Calculations on Ag1 Cu2 Sn1 in Amm2, #38 (+1% (100) biaxial strain) with DFT-r2SCAN yield a density of states within about 0.2 eV of the Fermi energy of 0.246 states/eV per atom.
Calculations on Ni1 Pd1 Te4 in P2/m, #10 (+3% (001) biaxial strain) with MS2 yield a density of states within about 0.2 eV of the Fermi energy of 0.489 states/eV per atom.
With DFT-PBEsol, we obtain for ordered Ge0.25Si0.75 in R3m, #160 a lowest zone-centre optic mode frequency (negative when imaginary) of 89.99 1/cm.
With DFT-PBEsol, we obtain for B1 Ga1 N1 Sb1 in P3m1, #156 (under +3.6% shear between [11-20] and [1-100]) a calculated energy band gap of 0.00 eV.
Calculations on Pb5S4Te in I4/m with PBE0@PBE yield a calculated energy band gap of 1.14 eV.
Calculations on Nb2 O10 Ta1 V1 in Pm, #6 (uniaxial [100] strain of +0.75%) with DFT-PBE yield a calculated energy band gap of 1.68 eV.
Calculations on TiWO5 in Pmn21 (-0.8% biaxial strain in the (001) plane) with DFT-PBE yield an a of 3.771 Å, a lattice parameter b of 3.908 Å, a unit cell dimension c of 12.74 Å, a density of 5.513 g cm⁻³, an average nearest-neighbour interatomic distance of 1.806 Å and a shortest O nearest-neighbour distance of 1.693 Å.
With PET-OMat-S (machine-learned potential), we obtain for AlCu in P63/mmc an average volume per atom of 13.6 Å3/atom. Measurements on AlCu (C2/m) find a volume of 14.03 Å³/atom (diffraction).